With PET-OMAD-S (machine-learned potential), we obtain for B2Al2PSb2As (C2, No. 5) a wavenumber of the lowest-lying optical phonon at the Brillouin zone centre (negative if imaginary) of 100.7 cm^-1.
Calculations on Ga2In2PSb3 (P3m1, No. 156) with DFT-r2SCAN yield a mean atomic volume of 29.8 Å³/atom.
Calculations on Ga3InP2As2 (R3m, No. 160) (+2.25% shear strain between [0001] and [1-100]) with DFT-HSE06 yield a mean NN distance of 2.430 Å, a minimum first-shell coordination distance d_min of P of 2.370 Å and a longest P bond length in the first coordination shell of 2.549 Å.
With PET-OMAD-S (machine-learned potential), we obtain for AlLaSeS (Pm, No. 6) (-1.6% biaxial strain in the (001) plane) an E_strain of 4.095 meV per atom and a mean in-plane stress (negative in compression) of -1.795 GPa.
Calculations on Mg2NF (I41/amd, No. 141) with DSH yield a calculated Eg^dir of 4.717 eV.
Calculations on Cd3Mg2Se3Te2 (R3m, No. 160) (-1.2% uniaxial strain along [0001]) with DFT-HSE06 yield a wavenumber of the lowest-lying optical phonon at the Brillouin zone centre (negative if imaginary) of 23.95 cm^-1.
With PET-OMat-S (machine-learned potential), we obtain for Cu4ScMg (F-43m, No. 216) a mean atomic volume of 14.6 Å³/atom.
Calculations on Al2In3P4Sb (R3m, No. 160) with PET-MAD-S 1.6 (machine-learned potential) (remark: without LO-TO splitting) yield an ω_max(Γ) of 421 cm^-1.
With DFT-r2SCAN, we obtain for Pb5Si2C (P3m1, No. 156) a calculated energy band gap of 0.00 eV.
Calculations on magnesium telluride (F-43m, No. 216) with DFT-HSE06 yield a calculated Eg^dir of 3.251 eV. In experiments on MgTe (F-43m), the band gap is 3.6 eV.
With DFT (LDA), we obtain for IrCuAl4 (I422, No. 97) a DOS near EF (about ±0.4 eV) of 0.392 states/eV per atom.
Calculations on ZnAuSr (Imma, No. 74) (on the lattice of SrRhZn) with DFT-PBEsol yield a DOS near EF (about ±0.2 eV) of 0.553 states/eV per atom, a polarization-averaged intraband plasma energy of 5.693 eV and an orientation-averaged ρλ product of 10.14 10⁻¹⁶ Ω m².
Calculations on IrRuSrSe6 (P312, No. 149) with WC yield a DOS near EF (about ±0.2 eV) of 0.461 states/eV per atom.
With DFT (LDA), we obtain for Zn3Rh3Ir3VTa2 (Imm2, No. 44) a DOS near EF (about ±0.4 eV) of 0.469 states/eV per atom.
With DFT-PBEsol, we obtain for Ag2BaSiTe2SSe (Cm, No. 8) a formation energy per atom of -0.65 eV per atom.
With DFT-r2SCAN, we obtain for Ni2BaP2 (I4/mmm, No. 139) (at 4.5 GPa) (remark: without LO-TO splitting) an ω_max(Γ) of 353 cm^-1.
Calculations on TiNb2Mn3 (P4/mmm) (-1% uniaxial strain along [100]) with SevenNet-l3i5 (machine-learned potential) yield an E_strain of 0.622 meV per atom and a uniaxial stress (tension positive) of -1.442 GPa.
Calculations on Ir2CaSiP (I4mm, No. 107) with rSCAN yield a calculated energy band gap of 0.00 eV.
Calculations on MgCu2SnTeSe3 (Cm) with DFT-HSE06 yield a calculated Eg^dir of 0.867 eV.
Calculations on Ga3AsS2 (Immm, No. 71) with DFT (LDA) yield a mean atomic volume of 17.3 Å³/atom.
With r2SCAN-L, we obtain for Zr5HfC3N3 (P3m1, No. 156) a mean atomic volume of 12.5 Å³/atom.
Calculations on AlGaNP (Pmc21, No. 26) with DFT-PBEsol (remark: doubtful: the gap is so narrow that the bands may be crossed or inverted) yield a calculated energy band gap of 0.14 eV.
With SevenNet-0 (machine-learned potential), we obtain for MgSnBr6 (R-3) (+1.5% biaxial strain in the (0001) plane) an E_strain of 1.275 meV per atom and a mean in-plane stress (negative in compression) of 0.415 GPa.
With DFT-PBEsol, we obtain for Zr2Hf3Ir (R-3m) (remark: without LO-TO splitting) an ω_max(Γ) of 218 cm^-1.
Calculations on W2NiCoAs4 (P-3m1, No. 164) with SevenNet-l3i5 (machine-learned potential) yield a second-order elastic constant C44 of 103.1 GPa, a Poisson's ratio from the Hill-averaged bulk and shear moduli of 0.373, a polycrystalline P-wave velocity of 4.407 km s⁻¹, a S-wave velocity of the polycrystalline material of 1.986 km s⁻¹ and a Debye temperature from elastic constants of 268.8 K.
With MS-B86bl, we obtain for RuWNbC3 (Amm2, No. 38) a calculated energy band gap of 0.00 eV.
Calculations on CdHf2C (R3m, No. 160) with DFT (LDA) yield a DOS near EF (about ±0.2 eV) of 0.589 states/eV per atom and a ⟨vF⟩ of 3.320 10⁵ m/s.
With DFT-PBEsol, we obtain for Cu2Mo3 (I4/mmm, No. 139) a bulk modulus K of 227 GPa.
Calculations on SnGeSi6 (Cm, No. 8) with DFT-HSE06 yield a crystallographic density Dx of 3.397 g/cc, a mean NN distance of 2.384 Å, an a-axis lattice constant of 13.14 Å, a b lattice parameter of 3.961 Å, a unit-cell parameter c of 6.863 Å and a lattice angle β of the conventional cell of 99.85 degrees.
Calculations on YSeI (Pmmn, No. 59) with DFT (LDA) yield a wavenumber of the lowest-lying optical phonon at the Brillouin zone centre (negative if imaginary) of 37.34 cm^-1.
With PET-OMAD-S (machine-learned potential), we obtain for ZrSi (F-43m) a total-energy difference E − E_Cmcm of 1501 meV per atom.
Calculations on Ga2PdAgTi2 (P-6m2, No. 187) (at 12 GPa) with PET-OMAD-S (machine-learned potential) yield a mean atomic volume of 14.2 Å³/atom.